According to GW (G₀W₀@r²SCAN), In6BSb7 (R3) has a theoretical bandgap energy of 0.4 eV. At the PBEsol level, Al3FeZr2 (R-3m) (moments aligned ↑↑↓↓) shows an average nearest-neighbour interatomic distance of 2.701 angstrom. According to PBEsol, GeSi13 (Cm) (+0.8% uniaxial strain along [010]) has a mh* (harmonic average over directions) of 0.211 m_e, an E_strained − E_unstrained of 0.616 meV per atom and a uniaxial normal stress (compression negative) of 1.225 GPa. According to BEEF-vdW, Al5Ti4Rh (P4/mmm) has a formation energy from the elements of -0.5 eV/atom. According to r²SCAN, Ga2Zn2Ca2Ba (R-3m) has a mean atomic volume of 27 A^3/atom. At the HSE06 level, SnIn2F4 (I4/mmm) (lattice parameters set to In2PbF4 values) shows a theoretical smallest direct gap of 2.839 eV and a 50th-percentile optical transition energy of 4.723 eV. According to PET-OMat-S (machine-learned potential), CuIr3La4 (Pmm2) has a Voigt–Reuss–Hill shear modulus of 20.48 GPa, a Hill-averaged Young's modulus of 56.44 GPa, an isotropic Poisson ratio (VRH) of 0.378, an aggregate compressional wave velocity VP of 3.208 km s⁻¹, a transverse wave speed cT in a polycrystalline solid of 1.420 km s⁻¹ and a Debye temperature from elastic wave velocities of 164.4 K. At the PBEsol level, ZnCsP (P-6m2) shows a bulk elastic modulus of 39 GPa. At the HSE06 level, Zn2MgCa3N2As2 (Pm) shows a crystallographic density Dx of 4.049 g/cm^3, an average nearest-neighbour interatomic distance of 2.197 angstrom, a unit-cell edge length a of 6.670 angstrom, a unit cell dimension b of 3.765 angstrom, a cell parameter along the c axis of 7.727 angstrom and a β (conventional cell) of 106.7 °. According to HSE06, Mg3Cd2S3Se2 (Imm2) has a theoretical smallest direct gap of 2.831 eV. According to SevenNet-l3i5 (machine-learned potential), NbRu3O8 (C2/m) has a Voigt–Reuss–Hill shear modulus of 64.56 GPa, a Hill-averaged Young's modulus of 178.2 GPa, an isotropic Poisson ratio (VRH) of 0.380, an aggregate compressional wave velocity VP of 7.179 km s⁻¹, a transverse wave speed cT in a polycrystalline solid of 3.157 km s⁻¹ and a Debye temperature from elastic wave velocities of 474.3 K. At the rVV10 level, Pt5Au (Cmmm) shows a mean density of states in a window of roughly ±0.2 eV centred on EF of 1.379 states/eV per atom. According to PBEsol, GaCoFeV (F-43m) (ε_[001] = -0.8%, uniaxial) has a mean atomic volume of 11 A^3/atom. At the MACE-MPA-0 (machine-learned potential) level, MnCo4Fe4 (I4/mmm) shows a mean atomic volume of 11 A^3/atom. According to PBEsol, TaPt6Ga (P4/mmm) (remark: without LO-TO splitting) has a maximum zone-center phonon frequency (no LO-TO splitting) of 184 cm^-1. According to BEEF-vdW, MoSr3O6 (P2_1/c) has a theoretical smallest direct gap of 2.558 eV. At the PBEsol level, delafossite CoCuO2 (R-3m) shows a crystallographic density Dx of 6.638 g/cm^3, an average nearest-neighbour interatomic distance of 1.853 angstrom, a unit-cell edge length a of 2.820 angstrom, a cell parameter along the c axis of 16.84 angstrom and a mean distance between the cobalt site and the 4 closest atoms of 1.893 angstrom. Experimentally, it has a = 2.849, c = 16.92 Å (3-layer polytype, powder). According to PBEsol, HgAgCuSiS4 (I-4) has a mean atomic volume of 20 A^3/atom. At the MS2 level, TiNb2Ru4Al (R-3m) shows a mean density of states in a window of roughly ±0.2 eV centred on EF of 0.288 states/eV per atom. At the MACE-MPA-0 (machine-learned potential) level, CoRh (Pnma) shows a bulk elastic modulus of 223 GPa. According to r²SCAN, AgRh3Ir2 (P3m1) (ε_[0001] = -0.75%, uniaxial) has a mean atomic volume of 14 A^3/atom. At the LDA level, Bi2MgO4 (C2/m) (under an applied pressure of 6 GPa) shows a mh* (harmonic average over directions) of 0.795 m_e. At the LDA level, a sheet of VCl3 shows a theoretical bandgap energy of 0.0 eV. According to HSE06, RhBaSO6 (P312) (+0.75% shear, axes [0001] and [11-20]) (remark: doubtful: the cells may differ in a second way, such as a distortion that only some of them made, so their differences needn't come from the stated change) has a theoretical bandgap energy of 1.5 eV.